1. Al4PtRu (R-3m), neutral antisite Ru on the Al sublattice (Ru_Al) (4-fold site), 24-atom cell, from the pure elements: MS2 (remark: doubtful: it includes the strain energy of another functional's geometry) E_f 2.1 eV
2. CuPdCo2O (P4/mmm): r2SCAN (remark: doubtful: the cell isn't fully relaxed) magnetic moment 0.7 Bohr magnetons per atom
3. Mg3La2Pd2 (C2/m), (100) surface, 14.4 Å film: rev-vdW-DF2 N(E) within ~0.2 eV of E_F 0.690 states/eV per atom
4. Ag6Co2TiZr7 (I4mm): r2SCAN (remark: doubtful) formation energy from the elements -0.1 eV per atom
5. (11-20) BeBaPH surface (P3m1), 9.9 Å film: PET-MAD-S 1.6 (machine-learned potential) γ_surf 0.6 J m-2
6. ZnCd4Mg3O8 (Pmm2), neutral Cd monovacancy (V_Cd) (site 2 of 3), 32-atom cell: HISS calculated widest DOS gap near the Fermi level E_F 1.834 eV, net spin magnetic moment per cell 2 μ_B, highest spin magnetic moment among all atomic sites 0.556 μ_B
7. AgSbSe3 (C2/m), neutral Sb vacancy, 30-atom cell: r²SCAN+D3(BJ) N(E) within ~0.4 eV of E_F 0.423 states/eV per atom
8. orthorhombic InS: HSE06 (remark: doubtful: the k-points may have missed a band edge, or a crossing of bands) calculated widest DOS gap near the Fermi level E_F 1.898 eV, calculated occupied-unoccupied gap 1.898 eV; vs lab value: band gap 2.11 eV (orthorhombic, single crystal, 10 K, optical absorption)
9. (001) AlPd8 surface (I4/mmm), 7.7 Å film: r²SCAN+D3(BJ)-ATM+SOC (remark: doubtful: it includes the strain energy of another functional's geometry) γ_surf 2.0 J m-2
10. PdMnP (P4/nmm), neutral Pd monovacancy (V_Pd), 24-atom cell: TM N(E) within ~0.4 eV of E_F 0.465 states/eV per atom, spin polarization near the Fermi level -39.91 %, net spin magnetic moment per cell 15.64 μ_B, highest spin magnetic moment among all atomic sites 2.085 μ_B
11. AlZn2Y3Mg3 (P31m), neutral antisite Al on the Mg sublattice (Al_Mg), 27-atom cell, from the pure elements: MS0 (remark: doubtful: it includes the strain energy of another functional's geometry) E_f -0.5 eV
12. ZnCd3Te4 (Pmc21), neutral Te monovacancy (V_Te) (site 4 of 4), 32-atom cell: CAM-B3LYP+SOC calculated widest DOS gap near the Fermi level E_F 3.607 eV, calculated occupied-unoccupied gap 3.607 eV
13. Cd6Zn4SeSTe8 (P1): Stillinger-Weber (force field) G_VRH 23.04 GPa, E_Hill 60.13 GPa, maximum zone-centre phonon frequency ω_max of the modelled cell 394.4 cm^-1, enthalpy of mixing ΔH_mix from the Cm end members Zn2Cd3SeTe4 and Zn2Cd3STe4 0.011 meV atom⁻¹, polycrystalline Poisson's ratio ν (Hill average) 0.305, longitudinal wave velocity of the polycrystalline aggregate 3.787 km/s
14. ZnSnSe2 (Pmmn), neutral Zn monovacancy (V_Zn), 32-atom cell, from the pure elements: MACE-MPA-0 (machine-learned potential) E_f 0.6 eV
15. ZrY2Mg6 (P6/mmm), neutral antisite Zr on the Y sublattice (Zr_Y), 27-atom cell: HSE06 N(E) within ~0.4 eV of E_F 0.692 states/eV per atom
16. AgRbO2 (Cmcm): r2SCAN formation energy from the elements -0.8 eV per atom
17. (010) Ga4Mg2Ca3 surface (C2/m), 9.0 Å film: MACE-MPA-0 (machine-learned potential) γ_surf 0.7 J m-2
18. MoFe4 (I4/m), (110) surface, 9.0 Å film: EAM (force field) γ_surf 1.8 J m-2
19. Pt3CaP (C2/m), neutral Ca monovacancy (V_Ca), 30-atom cell, from the pure elements: HSE06 (remark: doubtful: it includes the strain energy of another functional's geometry) E_f 3.9 eV
20. TlCaSCl (R3m), two-dimensional crystal, 1 layer: r²SCAN+rVV10 formation energy from the elements -1.8 eV per atom
21. inverse spinel Fe2NiO4 (Imma), Au substitutional on Ni (Au_Ni), 1 in 4: BEEF-vdW (remark: doubtful: the moment doesn't fit the electron count, so bands are partly filled on this k-mesh) net spin magnetic moment per cell 30.49 μ_B, highest spin magnetic moment among all atomic sites 3.779 μ_B
22. L12 Pt3Mn (Pm-3m), Si substitutional on Pt (Si_Pt), 1 in 24: rMS-RPBEl (remark: doubtful: it includes the strain energy of another functional's geometry) substitution energy -0.9 eV
23. (11-20) In2Mg7 surface (P-31m), 8.3 Å film: HSE06 (remark: doubtful: it includes the strain energy of another functional's geometry) γ_surf 0.6 J m-2
24. Pd6ScLa (P4/mmm): PBEsol N(E) within ~0.4 eV of E_F 0.541 states/eV per atom
25. ScY3O6 (R-3), Ta substitutional on Sc (Ta_Sc) (site 2 of 2), 1 in 4: r2SCAN net spin magnetic moment per cell 2 μ_B, highest spin magnetic moment among all atomic sites 1.228 μ_B
26. scheelite-type SrMoO4 (I41/a), Ga substituting for Mo, 1 in 4: optB88-vdW net spin magnetic moment per cell 3 μ_B, highest spin magnetic moment among all atomic sites 0.655 μ_B
27. MgZn2-type Tc2Sc, Mg substitutional on Sc (Mg_Sc), 1 in 12: SCAN+rVV10 N(E) within ~0.4 eV of E_F 0.790 states/eV per atom
28. (110) Al2AgTi surface (P4mm), 10.5 Å film: PBEsol γ_surf 1.4 J m-2
29. PbSrTeO6 (P312), neutral native Sr interstitial (Sr_i), 27-atom cell, from the pure elements: SevenNet-0 (machine-learned potential) E_f -3.3 eV
30. CaSnO3 (Cmcm), (110) surface, 9.0 Å film: LDA (remark: doubtful: it includes the strain energy of another functional's geometry) γ_surf 1.7 J m-2
31. (001) WTa2Ge3Si3 surface (C2), 19.8 Å film: LDA calculated bandgap 0.0 eV
32. Ga4Zn2ZrHf (I4/mmm): r2SCAN volume 16 Å³/atom